Calculated properties

Crystal, Symmetry, System, Method, Remark, Result, observed
GaAlNAs, No. 9, -, HSE06, -, calculated Eg (direct) 2.180 eV; reciprocal of the direction-averaged inverse hole effective mass 1.310 mₑ, -
Mg2SnO4, No. 55, -, PBEsol+D3, -, calculated Eg (direct) 2.984 eV, -
Ga4P3As, P3m1, -0.5% biaxial strain in the (11-20) plane, r2SCAN, -, calculated Eg (direct) 1.348 eV, -
ordered GeS0.75Te0.25, No. 12, -, HSE06, -, calculated Eg (direct) 0.487 eV, -
B4PAsSb2, No. 160, +1% strain applied along the [11-20] axis, DSH, -, calculated Eg (direct) 1.866 eV, -
ordered W0.75Mo0.25Te2, No. 187, -, HSE06, -, calculated Eg (direct) 1.245 eV, -
MgInAlTe4, No. 82, -2% strain applied along the [100] axis, TASK, -, calculated Eg (direct) 2.540 eV, -
ordered Mg0.2Hg0.8S, No. 119, -, BLYP+D3(BJ), -, calculated Eg (direct) 0.327 eV, -
Ba3SrNb2O9, No. 164, -, GW (G0W0 from HSE06), -, calculated Eg (direct) 5.078 eV, -
In3Al3P2Sb4, No. 156, -, LAK, doubtful: the gap is so narrow that the bands may be crossed or inverted, calculated Eg (direct) 0.119 eV, -
Ba3SiSe5, No. 140, -, M06-2X, -, calculated Eg (direct) 4.614 eV, "Ba3SiSe5 (orthorhombic, Pnma): band gap 2.58 eV"
Hf3N4, No. 12, (001)-plane biaxial strain: -0.75%, HSE06, -, calculated Eg (direct) 1.904 eV, "unstrained Hf3N4 (cubic Th3P4 type, I-43d): band gap 1.8 eV (nearly direct; spectroscopy combined with theory, soft X-ray spectroscopy)"
Ge2Si, No. 156, (0001)-plane biaxial strain: -1.5%, LDA, -, calculated Eg (direct) 0.870 eV, -
ordered Hf0.5Zr0.5O2, No. 119, under an applied pressure of 2.5 GPa, HSE06, -, calculated Eg (direct) 5.766 eV, -
beta-ZrMo2O8, -, -1% strain applied along the [100] axis, HSE06, -, calculated Eg (direct) 4.457 eV, -
SrZrO3, No. 74, -, HISS, -, calculated Eg (direct) 6.150 eV, -
alpha-NaFeO2-type SrHfN2, No. 166, -, WC, -, calculated Eg (direct) 0.784 eV, -
GaB2As3, No. 44, -, HSE06, -, calculated Eg (direct) 1.506 eV, -
CaAgPO4, No. 82, -, HSE06, -, calculated Eg (direct) 4.595 eV, -
chalcopyrite AgAlS2, -, (001)-plane biaxial strain: -1.2%, GLLB-SC, -, calculated Eg (direct) 3.799 eV, "unstrained AgAlS2 (chalcopyrite, I-42d): band gap 3.13 eV"
Sc2CF2, P-3m1, -, HSE06, -, calculated Eg (direct) 2.401 eV, -
MgZn2O3, No. 139, under an applied pressure of 1.5 GPa, GW (G0W0 from r2SCAN), -, calculated Eg (direct) 4.718 eV, "MgZn2O3 (alloy, P63mc): band gap 3.99 eV (film, optical transmission)"
B5P2AsBi2, C2, at 20 GPa, HSE06, -, calculated Eg (direct) 2.134 eV, -
LiLa2TaS4O2, No. 1, -, HSE06, -, calculated Eg (direct) 2.659 eV; reciprocal of the direction-averaged inverse hole effective mass 0.768 mₑ, -
K2HfTeO6, No. 225, "uniaxial [001] strain of +2.4%, laterally clamped", B3PW91, -, calculated Eg (direct) 4.255 eV, -
SrH2SnO2BrCl, No. 8, -, HSE06, -, calculated Eg (direct) 3.737 eV, -
Ge3Si, R3m, -, GFN1-xTB (tight binding), -, calculated Eg (direct) 0.536 eV, -
pyrochlore Lu2Ti2O7, Fd-3m, "+1% biaxial strain in the (001) plane, other dimensions held", DD-RSH-CAM+SOC, -, calculated Eg (direct) 5.445 eV, -
YAgSSe, Cmm2, +1.5% uniaxial strain along [010], HSE06, -, calculated Eg (direct) 1.837 eV, -
As2S2Se, R3m, on the lattice of Sb2S2Se, M08-SO, -, calculated Eg (direct) 3.267 eV, -
KIrSe2, No. 160, -, HSE06, -, calculated Eg (direct) 2.097 eV, -
In2S3, R-3c, -, HSE06, -, calculated Eg (direct) 1.647 eV, "In2S3 (β, I41/amd): smallest direct gap 2.03 eV (300 K, optical)"